DFT results

Compound & Symmetry & Case & Method & Remark & Result & lab value \\
\hline
ordered Al0.5Ga0.5N & P-4m2 & - & r²SCAN+D3(BJ) & - & theoretical VBM–CBM gap 3.33 eV & - \\
ZrSnS4 & P2/m & two-dimensional (2D) nanosheet, 1-layer slab & PET-OMat-S+D3(BJ) (machine-learned potential) & - & cleavage energy 0.36 J m⁻² & - \\
Ba2SnO4 & I4/mmm & (001) surface, 6.7 Å film & GGA-PBEsol & doubtful: it includes the strain energy of another functional's geometry & E_surf 0.55 J m⁻² & - \\
Ti5C2N3 & R-3m & - & GFN1-xTB (tight binding) & - & K0 249 GPa & - \\
CdAs(010) slab & Pbca & 7.8 Å slab & HSE06@PBE & - & conduction band minimum below the vacuum level 3.73 eV & - \\
diamond cubic Si & Fd-3m & (001) surface, 8.2 Å film, hydrogen-capped & LDA & - & IP 5.19 eV & - \\
ordered InTe0.5Se0.5 & P3m1 & two-dimensional (2D) nanosheet, 3-layer-thick film & PBEsol+D3 & doubtful & IP 5.39 eV & - \\
ordered Sn0.25Si0.25Ge0.5 & R3m & Al incorporated on the Sn sublattice (Al_Sn), biaxial ε∥ = +3% in (0001) ({111} in cubic indices), 1/7 substitution & GGA-PBE & - & average DOS within approximately ±0.4 eV of the Fermi level 0.152 states/eV per atom & - \\
beta-InSe & - & - & PBE+D3(BJ) & - & volume per atom 29.2 Å³/atom & - \\
MnFeNi(110) slab & I4mm & 3.4 Å slab & GGA-PBEsol & - & work function Φ 4.53 eV & - \\
half-Heusler ScNiSb(110) slab & - & 8.5 Å slab & GGA-PBEsol & - & conduction band minimum below the vacuum level 3.79 eV & - \\
PtPdSe4 & P21/c & Au substituting for Pd, 1 in 4 & rev-vdW-DF2 & doubtful & length of lattice vector c 7.779 Å & - \\
InGaAlN3(11-20) slab & P3m1 & 8.1 Å slab & HSE06@PBE & - & conduction band minimum below the vacuum level 4.08 eV & - \\
cubic SbNa3(110) slab & - & 8.0 Å slab & r²SCAN & - & conduction band minimum below the vacuum level 3.25 eV & SbNa3 (hexagonal, P63/mmc): electron affinity = 2.5 eV (n-type photocathode) \\
YCoC2 & Amm2 & (010) surface, 4.5 Å film & revPBE & doubtful: it includes the strain energy of another functional's geometry & E_surf 2.06 J m⁻² & - \\
Au & Fm-3m & - & rev-vdW-DF2 & - & volume per atom 17.5 Å³/atom & volume = 16.96 Å³/atom (diffraction) \\
rock-salt HfN(001) slab & - & 13.5 Å slab & LDA & - & average DOS within approximately ±0.2 eV of the Fermi level 0.277 states/eV per atom & - \\
Si4C & Cm & neutral Si vacancy (V_Si) (site 1 of 8), supercell of 30 atoms & optB88-vdW & - & average DOS within approximately ±0.4 eV of the Fermi level 0.182 states/eV per atom & - \\
PtS2 & P-3m1 & sheet, 1 layer & HSE & - & theoretical VBM–CBM gap 2.75 eV & PtS2 (1T layered, P-3m1): band gap = 1.03 eV (few layers, film, 3.8 nm, 77 K, STS) \\
PtPdSi4(11-20) slab & R-3m & 6.5 Å slab & GGA-PBE & - & E_surf 0.83 J m⁻² & - \\
GeSb2SeTe3 & R3m & two-dimensional (2D) nanosheet, 1-layer slab & r²SCAN+rVV10 & doubtful & conduction band minimum below the vacuum level 4.79 eV & - \\
Cs2Sn2Cl3Br3 & Amm2 & - & PET-MAD-S 1.6 (machine-learned potential) & - & highest Γ-point phonon frequency of the simulation cell 245.6 cm⁻¹ & - \\
InFeO3 & R32 & Co incorporated on the Fe sublattice (Co_Fe), 1 out of 8 & GGA-PBE & - & cell parameter a 5.337 Å; length of lattice vector c 14.24 Å; ⟨dNN⟩ (dopant site, 6-fold coordination) 2.065 Å; atomic volume change ΔΩ/Ω0 -0.319 % & - \\
TiCr2Si6(001) slab & C222 & 19.0 Å slab & MACE-MPA-0 (machine-learned potential) & - & E_surf 1.92 J m⁻² & - \\